First-principles data

According to r2SCAN+rVV10, Cl1 K1 has a cell volume per atom of 30.3 Å^3/atom. Experiment gives Cl1 K1 (Fm-3m) a volume of 31.15 Å³/atom (diffraction).
At the r2SCAN+rVV10 level, Cl6 Cr5 O9 (R3) shows a ρ$_{calc}$ of 2.57 g/cm3, an E$_{hull}$ (compound itself excluded from the hull) of 81 meV per atom and a cohesive energy of the solid of 4.25 eV per atom.
According to r2SCAN+U, Fe1 Mo1 O4 (I4$_{1}$md) has a largest atomic magnetic moment of 3.97 Bohr magnetons and an energy advantage of parallel spin alignment over the best alternative arrangement of -105 meV per magnetic atom.
At the r²SCAN level, H1 Mn1 Na1 O1 (I2$_{1}$2$_{1}$2$_{1}$) shows a largest atomic magnetic moment of 3.53 Bohr magnetons, a net magnetization of 0.00 T and an energy advantage of parallel spin alignment over the best alternative arrangement of -224 meV per magnetic atom.
At the r²SCAN level, BaCaZr2O6 (Cmcm) shows a ρ$_{calc}$ of 5.41 g/cm3, an E$_{hull}$ (compound itself excluded from the hull) of 49 meV per atom and a cohesive energy of the solid of 6.80 eV per atom.
According to r²SCAN, B1 Cs1 F6 Rb2 (Cm) has a ΔE$_{f}$ of -3.07 eV per atom.
According to r²SCAN, B6 Ca1 Fe2 (Immm) has a shear elastic modulus of 163.2 GPa and an E-modulus of 386 GPa.
At the r²SCAN level, Cu2 K3 O4 (Cmcm) shows a ρ$_{calc}$ of 3.49 g/cm3, an E$_{hull}$ (compound itself excluded from the hull) of 9 meV per atom and a cohesive energy of the solid of 3.62 eV per atom.
At the r2SCAN+rVV10 level, Cu1 In2 Li1 Se4 (I$\bar{4}$) shows a cell volume per atom of 24.9 Å^3/atom.
At the r2SCAN+rVV10 level, Br1 Cl1 Fr5 I3 (R3m) shows a cell volume per atom of 45.1 Å^3/atom.
At the r²SCAN level, BaTa2O6 (P63/mcm) shows a ρ$_{calc}$ of 7.03 g/cm3, an E$_{hull}$ (compound itself excluded from the hull) of 15 meV per atom and a cohesive energy of the solid of 7.16 eV per atom. Experimentally, BaTa2O6 (hexagonal, P6/mmm) has a density of 7.65 g/cm³ (experimental density).
At the GGA-PBE level, Li1 Mn1 Na1 S2 (P3m1) shows a largest atomic magnetic moment of 3.90 Bohr magnetons, a net magnetization of 0.00 T and an energy advantage of parallel spin alignment over the best alternative arrangement of -163 meV per magnetic atom.
At the r2SCAN+U level, Cr1 K2 O3 (C2/c) shows a ΔE$_{f}$ of -2.03 eV per atom.
According to r2SCAN+D4, Bi1 Si1 Te3 (R$\bar{3}$) has a net spin moment of 0.00 Bohr magnetons per atom.
At the r²SCAN level, Pt2Al (Pnma) shows a cell volume per atom of 14.6 Å^3/atom.
According to HSE, Lu1 O4 Pa1 (C2/m) has a calculated VBM–CBM gap of 4.52 eV.
At the r²SCAN level, Li6 Mg1 Sn1 (Fm$\bar{3}$m) shows a ρ$_{calc}$ of 1.98 g/cm3, an E$_{hull}$ (compound itself excluded from the hull) of 116 meV per atom, a cohesive energy of the solid of 1.96 eV per atom and a density of states at the Fermi level of 0.48 per eV per atom.
At the HSE level, Cd1 O6 Sr2 U1 (P2$_{1}$/c) shows a calculated VBM–CBM gap of 3.86 eV.
At the GGA-PBE level, calcite-type VBO3 (R-3c) shows a ρ$_{calc}$ of 4.01 g/cm3, an E$_{hull}$ (compound itself excluded from the hull) of 28 meV per atom, a cohesive energy of the solid of 6.50 eV per atom and a density of states at the Fermi level of 0.39 per eV per atom.
According to r²SCAN, FeCr2Se4 (C2/m) has a calculated VBM–CBM gap of 0.60 eV.
According to GGA-PBE, Br3 Dy1 (R$\bar{3}$) has a ΔE$_{f}$ of -1.92 eV per atom. Measurements on Br3 Dy1 (R-3) find a formation enthalpy of -209 kcal/mol (298 K).
According to r²SCAN, Al2 La3 (P$\bar{3}$m1) has a ρ$_{calc}$ of 5.02 g/cm3, a cohesive energy of the solid of 4.01 eV per atom and a density of states at the Fermi level of 1.211 per eV per atom.
At the GGA-PBE level, Na4 O4 Ti1 (P$\bar{1}$) shows a cell volume per atom of 14.5 Å^3/atom.
At the r²SCAN level, Co8H (P-3m1) shows a net spin moment of 1.55 Bohr magnetons per atom.